Simulation summary

formula & space group & case & theory & remark & result & experiment \\
\hline
H$_{6}$IrMgNa & #216 & - & DFT-PBEsol & - & harmonic mean of the directional hole effective masses 0.897 mₑ; shear modulus (VRH average) 35.80 GPa; Young's modulus (Voigt–Reuss–Hill average) 88.74 GPa; elastic stiffness c11 104.4 GPa; elastic stiffness c12 32.85 GPa & - \\
GeSi & #156 & at 1.5 GPa & hybrid DFT (HSE06) & - & softest optical mode frequency at q = 0 (negative if unstable) 61.55 cm⁻¹ & - \\
In$_{2}$Rh$_{3}$Sc$_{2}$ & #166 & - & DFT (r2SCAN) & - & phonon-limited basal-plane resistivity at 300 K 14.64 μΩ-cm; c-axis resistivity due to electron-phonon scattering at 300 K 12.67 μΩ-cm; total EPC strength λ 0.215; mean free path of electrons at 300 K 12.19 nm & - \\
CHfTeZr & #186 & - & OFR2 & - & mean atomic volume 18 Å³/atom & - \\
molybdenum dinitride (MoN$_{2}$) & #187 & -3% biaxial strain in the (0001) plane & WC & - & computed E$_{gap}$ 0.8 eV & - \\
Al$_{3}$Au$_{5}$CuZr$_{3}$ & #44 & - & hybrid DFT (HSE06) & - & computed E$_{gap}$ 0.0 eV & - \\
Mo$_{2}$Se$_{3}$Te & #187 & - & GW (G0W0 from HSE06) & - & computed E$_{gap}$ 1.1 eV & Mo2Se3Te (alloy, P63/mmc): optical gap 1.42 eV (1 layer, photoluminescence peak) \\
BCo$_{3}$Zr & #221 & - & DFT (r2SCAN) & - & crystallographic density D$_{x}$ 8.185 g/cm3; average nearest-neighbor distance 2.078 Å; unit-cell edge length a 3.839 Å; average distance from the Co site to its 2 nearest neighbors 1.919 Å & - \\
LaAuZn2 & R3m & - & rSCAN & - & density of electronic states g(E) within roughly 0.2 eV on either side of the Fermi level 0.868 states/eV per atom; average band velocity magnitude at E$_{F}$ 3.821 10⁵ m/s & - \\
Ba$_{3}$O$_{2}$S & #164 & - & MACE-MPA-0 (machine-learned potential) & - & enthalpy of formation -2.4 eV atom⁻¹ & - \\
HfIrRuTl & #216 & on the lattice of HfRuIrAl & hybrid DFT (HSE06) & - & density of electronic states g(E) within roughly 0.2 eV on either side of the Fermi level 0.073 states/eV per atom & - \\
AlIn$_{7}$Sb$_{8}$ & #160 & - & PET-MAD-S 1.6+D3(BJ) (machine-learned potential) & - & softest optical mode frequency at q = 0 (negative if unstable) 18.63 cm⁻¹; orientation-averaged phonon thermal conductivity at 300 K 11.24 W/m·K; lattice thermal conductivity perpendicular to the c axis at 300 K 12.17 W/m·K; c-axis lattice thermal conductivity at 300 K 9.371 W/m·K; mean κ$_{lat}$ of the monoisotopic crystal at T = 300 K 11.30 W/m·K & - \\
Be$_{3}$HgS$_{2}$Te$_{2}$ & #156 & - & hybrid DFT (HSE06) & - & mean atomic volume 24 Å³/atom & - \\
Cu2GaAlO4 & P-3m1 & at 12 GPa & DFT-PBEsol & - & computed E$_{gap}$ 1.6 eV & CuAl0.5Ga0.5O2 (alloy, R-3m) at ambient pressure: band gap 2.84 eV (optical absorption) \\
SnO2 & P21/c & - & vdW-DF3-opt1 & doubtful: it relaxed to a cell whose proportions differ from the given one's by over 8% & mean atomic volume 12 Å³/atom & SnO2 (P42/mnm): volume 11.92 Å³/atom (diffraction) \\
BaO$_{8}$V$_{2}$Zr & #164 & - & DFT-PBEsol & - & mean atomic volume 16 Å³/atom & - \\